First-principles data

1. CoSe [Cmcm], +2% biaxial strain in the (001) plane: MACE-MPA-0 (machine-learned potential) volume 15.4 Å^3/atom; vs experimental value: unstrained CoSe (P63/mmc): volume 15.12 Å³/atom (diffraction)
2. tetragonal Mg₂GaVP₄ [I4̄], +1% biaxial strain in the (100) plane: PET-OMAD-S (machine-learned potential) softest optical mode frequency at q = 0 (negative if unstable) 86.26 1/cm